How well do first-principles methods describe C12H30I4N2 (C2/m)?

Highest zone-center phonon (calculated without LO-TO splitting)
- calculated, r²SCAN: 3177 cm⁻¹
- calculated, GGA-PBEsol: 3081 cm⁻¹
- calculated, r2SCAN+D3(BJ)-ATM: 3172 cm⁻¹
- measured: 3011 cm⁻¹ (ATR infrared)

Volume
- calculated, GGA-PBEsol: 11.81 Å³/atom
- calculated, SevenNet-0+D3(BJ) (machine-learned potential): 11.07 Å³/atom
- calculated, r2SCAN+D3(BJ)-ATM: 11.43 Å³/atom
- calculated, r²SCAN: 12.1 Å³/atom
- calculated, r2SCAN+rVV10: 11.13 Å³/atom
- measured: 11.72 Å³/atom (295 K, diffraction)